Relaxed structures from a DFT study of B on O's site in HfZrO4 (Cmmm)

They can include metastable forms and reference structures, such as a clean host or a free molecule. Learned potentials proposed many of the starting structures, and made any amorphous part.

A periodic cell (BHf12O47Zr12, atomic moments summing to 0.7 μB), relaxed in r2SCAN with forces of up to 0.38 eV/Å left:
72
Lattice="6.855 -6.8707 0 -6.855 -6.8707 0 0 0 -9.7154" pbc="T T T"
O 1.366 -10.389 -9.671
O -4.833 -6.814 -9.684
O 1.407 -3.494 -9.695
O 2.101 -6.782 -9.624
B -1.281 -12.257 -8.099
Zr 0.046 -10.174 -8.094
O -3.479 -9.037 -8.095
O 3.453 -9.046 -8.096
O -0.053 -8.119 -8.096
Zr 3.696 -6.998 -8.097
Zr -3.427 -6.883 -8.097
O -0.048 -5.501 -8.097
O -3.38 -4.788 -8.097
O 4.178 -4.83 -8.099
Zr 0.042 -3.405 -8.097
O 0.079 -1.285 -8.098
O 2.102 -6.78 -6.571
O 1.365 -10.389 -6.519
O -2.11 -6.894 -6.457
Hf 6.748 -6.877 -6.459
O -4.833 -6.814 -6.509
Hf 0.014 -6.814 -6.478
Hf -3.389 -3.473 -6.47
O 1.407 -3.496 -6.498
O -1.313 -3.405 -6.468
Hf -3.349 -10.24 -6.414
O -1.315 -10.079 -6.4
O 4.732 -7.199 -6.267
Zr 0.042 -10.3 -4.857
O 3.307 -9.035 -4.852
O 0.077 -8.163 -4.871
Zr -3.507 -6.857 -4.864
Zr 3.293 -6.904 -4.864
O -3.398 -4.78 -4.855
O 3.483 -4.767 -4.879
Zr 0.04 -3.424 -4.855
O -0.074 -12.403 -4.849
O -3.459 -8.996 -4.843
O -0.032 -5.527 -4.847
O 0.015 -1.319 -4.848
O -1.321 -10.252 -3.238
O 1.363 -10.348 -3.237
O -2.141 -6.905 -3.239
Hf -0.079 -6.884 -3.239
O 4.694 -6.904 -3.24
Hf 6.753 -6.859 -3.237
O -4.83 -6.846 -3.239
O 2.001 -6.849 -3.238
O 1.381 -3.464 -3.239
Hf 3.467 -3.497 -3.238
Hf -3.413 -3.435 -3.238
O -1.322 -3.407 -3.239
O -0.072 -12.402 -1.63
Zr 0.042 -10.299 -1.615
O -3.46 -8.995 -1.636
O 3.306 -9.034 -1.626
O 0.076 -8.163 -1.608
Zr -3.507 -6.856 -1.613
Zr 3.295 -6.903 -1.614
O -0.032 -5.527 -1.631
O -3.397 -4.779 -1.622
O 3.486 -4.766 -1.597
Zr 0.04 -3.424 -1.621
O 0.013 -1.32 -1.63
O 4.732 -7.2 -0.209
Hf -3.349 -10.237 -0.064
O -1.318 -10.075 -0.077
O -2.111 -6.896 -0.021
Hf 6.748 -6.877 -0.02
Hf 0.014 -6.816 -0.001
Hf -3.389 -3.471 -0.008
O -1.314 -3.405 -0.009

A periodic cell (BHf12O47Zr12, charge +2, atomic moments summing to 0.7 μB), relaxed in r2SCAN with forces of up to 0.37 eV/Å left:
72
Lattice="6.855 -6.8707 0 -6.855 -6.8707 0 0 0 -9.7154" pbc="T T T"
Hf -3.446 -10.282 -9.7
O -1.348 -10.283 -9.692
O -2.124 -6.904 -9.689
Hf -0.044 -6.892 -9.713
O 4.684 -6.868 -9.707
O 2.027 -6.819 -9.711
Hf -3.318 -3.409 -9.704
O 1.337 -3.447 -9.704
O 1.392 -10.841 -9.615
O -4.922 -6.417 -9.624
B 1.151 -12.185 -9.1
O 3.348 -8.964 -8.117
O -3.474 -8.944 -8.091
O 0.05 -8.228 -8.094
Zr 3.334 -6.835 -8.08
O -0.031 -5.563 -8.081
O -3.314 -4.729 -8.065
O 3.4 -4.731 -8.084
Zr 0.019 -3.474 -8.075
O 0.026 -1.276 -8.102
Zr -0.092 -10.268 -8.023
Zr -3.4 -6.824 -8.009
O -1.361 -10.395 -6.477
O 1.331 -10.307 -6.461
Hf 3.412 -10.266 -6.469
O -2.076 -6.878 -6.458
O 4.799 -6.826 -6.533
O -1.352 -3.391 -6.488
O 1.322 -3.447 -6.452
Hf 3.38 -3.414 -6.453
O -4.774 -6.878 -6.423
Hf 0.008 -6.879 -6.443
O 2.071 -6.852 -6.437
Hf 0.023 -0.109 -6.406
O -0.02 -12.45 -4.878
O -0.032 -8.236 -4.86
Zr 3.484 -6.839 -4.858
O -0.02 -1.354 -4.878
Zr 0.034 -10.35 -4.844
O -3.419 -8.959 -4.85
O 3.426 -8.956 -4.849
Zr -3.429 -6.836 -4.816
O -0.051 -5.59 -4.83
O -3.415 -4.729 -4.846
O 3.424 -4.734 -4.839
Zr -0.067 -3.504 -4.846
O 2.057 -6.864 -3.273
O 1.332 -3.469 -3.268
O 1.323 -10.355 -3.208
Hf -3.464 -10.267 -3.237
O -1.36 -10.305 -3.223
Hf 3.418 -10.269 -3.224
Hf -0.006 -6.956 -3.227
O -2.098 -6.893 -3.175
O 4.747 -6.907 -3.21
Hf 6.842 -6.878 -3.248
O -4.785 -6.83 -3.228
O -1.357 -3.423 -3.212
O -0.128 -12.472 -1.678
O 0.062 -1.383 -1.694
Zr -0.096 -10.393 -1.649
O 3.33 -8.971 -1.57
O -3.512 -8.937 -1.583
O 0.04 -8.264 -1.571
Zr -3.429 -6.817 -1.618
Zr 3.322 -6.832 -1.639
O -0.028 -5.598 -1.621
O -3.356 -4.731 -1.614
O 3.415 -4.728 -1.616
Zr 0.046 -3.515 -1.643
Hf 6.634 -7.071 -0.094
O -1.309 -3.362 -0.006

A periodic cell (BHf24O95Zr24, atomic moments summing to 0.6 μB), relaxed in r2SCAN with forces of up to 0.12 eV/Å left:
144
Lattice="-13.71 0 0 -6.855 -6.8707 9.7154 -6.855 6.8707 9.7154" pbc="T T T"
Hf -6.847 0.007 0.015
Zr -3.163 -0.128 1.62
Zr -10.302 -0.004 1.619
O -8.965 -0.019 3.25
Hf -6.847 0.007 3.224
O -11.705 0.064 3.201
O -4.758 0.078 3.154
Hf -13.835 -0.015 3.261
O -15.849 -0.333 3.461
O -6.825 -1.32 4.844
Zr -10.359 -0.006 4.833
O -10.296 2.1 4.848
Zr -13.725 -3.424 4.866
O -3.553 -2.157 4.886
O -10.326 -2.122 4.852
O -13.713 -1.323 4.881
Zr -3.577 -0.025 4.858
O -13.789 1.329 4.874
O -6.858 1.319 4.853
O -17.105 2.105 4.852
Zr -13.708 3.434 4.862
Zr -6.835 3.427 4.852
Hf -10.282 -3.468 6.448
O -12.365 -3.457 6.477
O -5.52 -3.464 6.478
Hf -17.148 -3.443 6.49
O -15.063 -3.428 6.499
O -8.208 -3.412 6.466
O -15.848 -0.024 6.484
Hf -13.778 0.002 6.484
O -11.675 0.011 6.476
O -8.985 -0.022 6.454
Hf -6.913 -0.008 6.475
O -4.832 0.006 6.53
Hf -17.137 3.403 6.507
O -12.375 3.407 6.478
Hf -10.293 3.428 6.465
O -8.208 3.443 6.456
O -5.51 3.413 6.478
O -15.063 3.459 6.489
O -13.713 -5.551 8.102
O -6.934 -5.543 8.08
O -17.151 -4.771 8.107
O -10.25 -4.766 8.103
Zr -13.691 -3.443 8.103
Zr -6.853 -3.437 8.094
O -17.17 -2.13 8.113
O -10.316 -2.122 8.077
O -13.718 -1.333 8.107
O -6.847 -1.306 8.09
Zr -17.16 -0.02 8.102
Zr -10.325 0.01 8.078
O -13.745 1.321 8.107
O -6.917 1.337 8.082
O -17.145 2.101 8.11
O -10.277 2.094 8.086
Zr -13.708 3.436 8.101
Zr -6.871 3.446 8.089
O -17.181 4.749 8.103
O -10.409 4.714 8.07
O -6.858 5.548 8.074
O -13.681 5.552 8.111
O -8.995 6.538 9.494
Hf -10.221 -3.376 9.645
O -8.19 -3.208 9.646
O -19.221 -3.5 9.743
Hf -17.12 -3.455 9.721
O -12.318 -3.506 9.743
O -15.043 -3.431 9.714
O -18.521 0.007 9.725
O -15.817 -0.02 9.724
Hf -13.737 -0.004 9.719
O -11.653 -0.014 9.713
O -8.975 -0.018 9.706
Hf -6.893 0.036 9.699
O -19.239 3.425 9.713
Hf -17.154 3.43 9.724
O -15.074 3.443 9.709
O -12.38 3.409 9.73
Hf -10.299 3.41 9.702
O -8.218 3.452 9.708
O -15.82 6.852 9.705
Hf -6.98 6.855 9.694
O -18.56 -6.806 9.753
O -11.613 -6.792 9.8
O -13.776 -5.547 11.335
B -8.137 -5.395 11.335
O -17.107 -4.765 11.335
O -9.546 -4.837 11.335
Zr -13.691 -3.441 11.335
Zr -20.531 -3.309 11.335
O -10.341 -2.172 11.335
O -17.168 -2.125 11.335
O -20.627 -1.254 11.335
O -13.715 -1.334 11.335
Zr -17.173 -0.008 11.335
Zr -10.307 -0.018 11.335
O -13.742 1.317 11.335
O -20.6 1.354 11.335
O -17.15 2.107 11.335
O -10.3 2.079 11.335
Zr -13.736 3.431 11.335
Zr -20.576 3.453 11.335
O -10.27 4.694 11.335
O -17.167 4.754 11.335
O -13.724 5.544 11.335
O -20.525 5.579 11.335
O -19.221 -3.501 12.927
O -12.318 -3.508 12.927
O -18.521 0.007 12.945
O -15.818 -0.02 12.946
Hf -17.154 3.431 12.947
O -12.379 3.409 12.94
Hf -17.12 -3.455 12.95
O -15.043 -3.431 12.957
Hf -10.221 -3.377 13.025
O -21.899 -3.207 13.024
O -22.685 -0.018 12.965
Hf -20.603 0.035 12.971
Hf -13.737 -0.004 12.951
O -11.654 -0.013 12.957
O -19.239 3.425 12.958
O -15.074 3.442 12.961
Hf -10.299 3.41 12.968
O -21.928 3.451 12.963
O -17.171 -2.13 14.558
O -10.317 -2.123 14.593
O -20.556 -1.305 14.58
O -13.717 -1.334 14.563
Zr -17.161 -0.02 14.569
Zr -10.326 0.01 14.592
O -20.626 1.337 14.588
O -13.745 1.321 14.564
O -23.987 2.094 14.585
O -17.145 2.102 14.56
Zr -13.708 3.435 14.57
O -18.542 0.005 16.14
O -22.695 -0.021 16.216
Hf -20.623 -0.007 16.195
O -15.848 -0.024 16.187
Hf -13.779 0.002 16.187
O -11.675 0.011 16.194
Zr -24.07 -0.007 17.837
Zr -17.287 -0.025 17.812

A periodic cell (BHf12O47Zr12, net moment 1 μB), relaxed in HSE06 with forces of up to 0.23 eV/Å left:
72
Lattice="6.855 -6.8707 0 -6.855 -6.8707 0 0 0 -9.7154" pbc="T T T"
O 1.35 -10.386 -9.672
O -4.824 -6.81 -9.685
O 1.397 -3.498 -9.695
O 2.118 -6.781 -9.629
B -1.272 -12.262 -8.097
Zr 0.04 -10.175 -8.094
O -3.476 -9.026 -8.096
O 3.45 -9.036 -8.096
O -0.046 -8.124 -8.096
Zr 3.708 -6.989 -8.095
Zr -3.433 -6.877 -8.096
O -0.049 -5.498 -8.097
O -3.382 -4.79 -8.097
O 4.187 -4.841 -8.098
Zr 0.046 -3.412 -8.095
O 0.083 -1.304 -8.096
O 2.118 -6.779 -6.565
O 1.351 -10.386 -6.521
O -2.125 -6.893 -6.46
Hf 6.736 -6.875 -6.465
O -4.825 -6.81 -6.508
Hf 0.015 -6.816 -6.476
Hf -3.39 -3.469 -6.466
O 1.398 -3.501 -6.498
O -1.301 -3.407 -6.47
Hf -3.343 -10.242 -6.418
O -1.305 -10.076 -6.399
O 4.716 -7.206 -6.265
O -0.072 -12.395 -4.852
Zr 0.037 -10.299 -4.859
O 0.082 -8.168 -4.868
Zr -3.507 -6.857 -4.864
Zr 3.302 -6.907 -4.862
O -3.401 -4.788 -4.857
O 3.482 -4.773 -4.878
Zr 0.039 -3.422 -4.856
O 0.02 -1.327 -4.852
O -3.463 -8.989 -4.849
O 3.301 -9.03 -4.847
O -0.028 -5.519 -4.849
O 1.348 -10.351 -3.238
O -1.312 -10.25 -3.239
O -2.152 -6.904 -3.239
Hf -0.08 -6.88 -3.24
O 4.684 -6.907 -3.239
Hf 6.753 -6.86 -3.242
O -4.817 -6.844 -3.239
O 2.014 -6.843 -3.238
O 1.369 -3.464 -3.238
Hf 3.466 -3.491 -3.24
Hf -3.415 -3.44 -3.239
O -1.311 -3.406 -3.239
O -0.071 -12.398 -1.628
Zr 0.036 -10.299 -1.617
O -3.464 -8.989 -1.629
O 3.301 -9.03 -1.631
O 0.081 -8.168 -1.611
Zr -3.506 -6.856 -1.615
Zr 3.303 -6.906 -1.617
O -0.029 -5.519 -1.629
O -3.4 -4.787 -1.621
O 3.483 -4.772 -1.599
Zr 0.038 -3.422 -1.622
O 0.018 -1.324 -1.626
O 4.715 -7.206 -0.212
Hf -3.344 -10.241 -0.059
O -1.306 -10.074 -0.078
O -2.125 -6.894 -0.018
Hf 6.735 -6.874 -0.008
Hf 0.016 -6.817 -0.002
Hf -3.391 -3.468 -0.01
O -1.3 -3.407 -0.007

A periodic cell (BHf12O47Zr12, net moment 1 μB), relaxed in DD-RSH-CAM:
72
Lattice="6.855 -6.8707 0 -6.855 -6.8707 0 0 0 -9.7154" pbc="T T T"
O 1.344 -10.362 -9.672
O -4.817 -6.821 -9.689
O 1.391 -3.49 -9.697
O 2.119 -6.79 -9.643
B -1.285 -12.263 -8.097
Zr 0.043 -10.156 -8.095
O -3.465 -9.031 -8.096
O 3.46 -9.037 -8.096
O -0.043 -8.114 -8.096
Zr 3.695 -6.992 -8.097
Zr -3.44 -6.874 -8.097
O -0.039 -5.5 -8.097
O -3.391 -4.787 -8.097
O 4.174 -4.843 -8.098
Zr 0.048 -3.416 -8.097
O 0.075 -1.308 -8.097
O 2.12 -6.789 -6.551
O 1.345 -10.363 -6.521
O -2.129 -6.888 -6.466
Hf 6.739 -6.894 -6.459
O -4.817 -6.821 -6.504
Hf 0.017 -6.814 -6.474
Hf -3.392 -3.466 -6.47
O 1.391 -3.491 -6.497
O -1.296 -3.41 -6.47
Hf -3.345 -10.238 -6.414
O -1.303 -10.081 -6.399
O 4.711 -7.199 -6.269
O -0.065 -12.403 -4.854
Zr 0.036 -10.301 -4.858
O 0.07 -8.167 -4.866
Zr -3.5 -6.854 -4.867
Zr 3.307 -6.907 -4.859
O -3.407 -4.784 -4.861
O 3.479 -4.767 -4.876
Zr 0.037 -3.427 -4.854
O -3.458 -8.988 -4.849
O 3.312 -9.033 -4.844
O -0.026 -5.522 -4.849
O 0.014 -1.33 -4.841
O -1.311 -10.259 -3.239
O 1.34 -10.347 -3.238
O -2.151 -6.896 -3.239
Hf -0.071 -6.879 -3.239
O 4.688 -6.903 -3.239
Hf 6.764 -6.855 -3.237
O -4.802 -6.844 -3.239
O 2.023 -6.849 -3.238
O 1.36 -3.462 -3.239
Hf 3.459 -3.488 -3.238
Hf -3.421 -3.444 -3.238
O -1.31 -3.416 -3.239
O -0.065 -12.402 -1.624
Zr 0.035 -10.301 -1.617
O -3.458 -8.988 -1.63
O 3.312 -9.032 -1.634
O 0.07 -8.167 -1.612
Zr -3.5 -6.853 -1.611
Zr 3.308 -6.906 -1.619
O -0.027 -5.522 -1.629
O -3.407 -4.784 -1.617
O 3.48 -4.767 -1.601
Zr 0.036 -3.427 -1.623
O 0.013 -1.331 -1.636
O 4.71 -7.199 -0.208
Hf -3.345 -10.237 -0.064
O -1.305 -10.079 -0.079
O -2.129 -6.889 -0.012
Hf 6.738 -6.894 -0.02
Hf 0.017 -6.814 -0.004
Hf -3.392 -3.465 -0.008
O -1.297 -3.411 -0.008
